DFT results

With PBE, we obtain for BeZnSTe (R3m) a lattice constant a of 3.924 Å, a lattice constant c of 19.55 Å, a density of 4.471 g/cm³, a mean distance to the nearest neighbour of 2.358 Å and a shortest distance between two atoms of 2.332 Å.
With PBE, we obtain for TiMoN2 (titanium molybdenum nitride) (P3m1) a lattice constant a of 2.873 Å and a lattice constant c of 11.11 Å.
Calculations on TiClF (P63/mmc) with LDA yield a lattice constant a of 4.039 Å, a lattice constant c of 7.748 Å, a density of 3.103 g/cm³, a mean distance to the nearest neighbour of 2.069 Å and a shortest distance between two atoms of 1.937 Å.
With r2SCAN, we obtain for Cu substituting for Mg in MgSnSb2 (R3m) (25% Cu) a lattice constant a of 4.546 Å, a lattice constant c of 22.37 Å, a mean distance from the doped site to its 4 nearest neighbours of 2.551 Å and a change in volume per atom of -4.156 %.
Calculations on W3Ge2Si4 (Fmm2) with PBEsol yield a lattice constant a of 4.578 Å, a lattice constant b of 13.73 Å and a lattice constant c of 7.934 Å.
With PBEsol, we obtain for In substituting for Ga (next to 4 As) in Ga3Al2P3As2 (Cm) (1 in 9) a lattice constant a of 6.816 Å, a lattice constant b of 3.935 Å, a lattice constant c of 16.23 Å, a mean distance from the doped site to its 4 nearest neighbours of 2.570 Å and a change in volume per atom of 1.551 %.
With r2SCAN+D3(BJ), we obtain for TeSe2 (C2) (remark: doubtful) a lattice constant a of 7.638 Å and a lattice constant b of 4.255 Å.
Calculations on a Si-for-Ga substitution (SiGa) in ordered In0.75Ga0.25P (R3m) (site fraction 1/4) with PBE yield a lattice constant a of 4.145 Å, a lattice constant c of 40.42 Å, a mean distance from the doped site to its 4 nearest neighbours of 2.372 Å and a change in volume per atom of 0.080 %.
With PBE+D3(BJ), we obtain for WNbSe2Te2 (P3m1) a lattice constant a of 3.452 Å and a lattice constant c of 13.21 Å.
Calculations on a nanosheet of ordered Sn0.5Ge0.5S with PBE yield a lattice constant a of 3.858 Å, a lattice constant b of 4.414 Å and a height between the outermost atoms of 8.347 Å.
Calculations on In2SbAs (P-4m2) (under +2% of biaxial strain in the (001) plane) with PBE yield a lattice constant a of 4.630 Å and a lattice constant c of 6.267 Å.
Calculations on ordered PbSe0.5Te0.5 (Pmc2_1) with PBEsol yield a lattice constant a of 4.433 Å, a lattice constant b of 4.437 Å, a lattice constant c of 12.69 Å, a density of 8.263 g/cm³, a mean distance to the nearest neighbour of 3.024 Å and a shortest distance between two atoms of 2.947 Å.
With PBE+D3(BJ), we obtain for an I-for-Se substitution (ISe) (next to 3 W) in ordered W0.5Mo0.5Se2 (P-6m2) (site fraction 1/16) a lattice constant a of 3.282 Å, a lattice constant c of 12.85 Å, a mean distance from the doped site to its 3 nearest neighbours of 2.768 Å and a change in volume per atom of 1.183 %.
With PBE, we obtain for S substituting for Sb in InGaAsSb (R3m) (1 in 7) a lattice constant a of 4.357 Å, a lattice constant c of 21.57 Å, a mean distance from the doped site to its 4 nearest neighbours of 2.626 Å and a change in volume per atom of -1.675 %.
With PBEsol, we obtain for a N-for-O substitution (NO) (site 2 of 3) in HfSi3O8 (C2/m) (x_N = 12.5%) a lattice constant a of 8.389 Å, a lattice constant b of 5.938 Å, a lattice constant c of 4.346 Å, a mean distance from the doped site to its 2 nearest neighbours of 1.774 Å and a change in volume per atom of 1.142 %.
Calculations on MgLa6Al intermetallic (P4/mmm) with PBEsol yield a lattice constant a of 4.949 Å and a lattice constant c of 9.910 Å.
With r2SCAN+D3(BJ), we obtain for NbW2ReS8 (niobium tungsten rhenium sulfide) (Pmm2) a lattice constant a of 3.235 Å, a lattice constant b of 12.00 Å and a lattice constant c of 5.549 Å.
With PBE, we obtain for Hf3CN2 (P-3m1) (+0.8% in-plane biaxial strain, (0001)-oriented (pseudocubic {111})) a lattice constant a of 3.274 Å and a lattice constant c of 7.883 Å.
When MoFe2B4 (Immm) is measured, a = 2.984, b = 3.128, c = 12.7 Å (diffraction, on the paper's own axes). With PBEsol, we obtain for MoFe2B4 (molybdenum iron boride) (Immm) a lattice constant a of 2.963 Å, a lattice constant b of 3.062 Å, a lattice constant c of 12.51 Å, a density of 7.345 g/cm³, a mean distance to the nearest neighbour of 1.931 Å and a shortest distance between two atoms of 1.780 Å.
When unstrained SiC (α, hexagonal, P63mc) is measured, a = 3.082, c = 5.039 Å. With PBE, we obtain for wurtzite SiC (+1.5% biaxial strain in the (0001) plane) a lattice constant a of 3.136 Å and a lattice constant c of 5.072 Å.
With PBE, we obtain for TiTaRe2 (Fm-3m) a lattice constant a of 6.326 Å, a density of 15.77 g/cm³, a mean distance to the nearest neighbour of 2.739 Å and a shortest distance between two atoms of 2.739 Å.
Calculations on Pb2SnSe3 (lead tin selenide) (P-3m1) with PBE yield a lattice constant a of 4.360 Å and a lattice constant c of 10.69 Å.
Calculations on a Pt-for-Co substitution (PtCo) in AlCo intermetallic (P-6m2) (site fraction 1/18) with PBEsol yield a lattice constant a of 2.720 Å, a lattice constant c of 3.759 Å, a mean distance from the doped site to its 12 nearest neighbours of 2.639 Å and a change in volume per atom of 1.362 %.
With r2SCAN, we obtain for NiAl5 intermetallic (P2/m) a lattice constant a of 4.734 Å, a lattice constant b of 2.803 Å, a lattice constant c of 6.554 Å, a density of 3.698 g/cm³, a mean distance to the nearest neighbour of 2.631 Å and a β of the conventional cell of 90.74 °.
Calculations on MgPtHgSi (magnesium platinum mercury silicide) (P6_3mc) with PBE yield a lattice constant a of 4.324 Å and a lattice constant c of 9.026 Å.
Calculations on LiGaSSe (Pmn2_1) with PBEsol yield a lattice constant a of 3.874 Å, a lattice constant b of 8.298 Å and a lattice constant c of 5.410 Å.
Calculations on ordered Ga0.5Al1.5S3 (R3) with PBE yield a lattice constant a of 6.107 Å and a lattice constant c of 16.54 Å.
Calculations on In5GaSe6 (Cm) with PBE+D3(BJ) yield a lattice constant a of 6.920 Å, a lattice constant b of 11.98 Å, a lattice constant c of 8.558 Å, a density of 5.431 g/cm³, a mean distance to the nearest neighbour of 2.598 Å and a β of the conventional cell of 105.6 °.
When HfTe2 (P-3m1) is measured, a = 3.951, c = 6.658 Å. With PBE+D3(BJ), we obtain for HfTe2 (hafnium telluride) (P-3m1) a lattice constant a of 3.888 Å and a lattice constant c of 6.568 Å.
With PBE+D3(BJ), we obtain for an O-for-S substitution (OS) in orthorhombic SiS2 (Ibam) (site fraction 1/24) a lattice constant a of 5.304 Å, a lattice constant b of 9.701 Å, a lattice constant c of 5.474 Å, a mean distance from the doped site to its 2 nearest neighbours of 1.681 Å and a change in volume per atom of -0.952 %.
With PBE, we obtain for anti-Th3P4-type La4Bi3 a lattice constant a of 9.888 Å.
With PBEsol, we obtain for a Se-for-As substitution (SeAs) in CdGePAs (R3m) (site fraction 1/7) a lattice constant a of 4.091 Å, a lattice constant c of 20.15 Å, a mean distance from the doped site to its 4 nearest neighbours of 2.575 Å and a change in volume per atom of 0.511 %.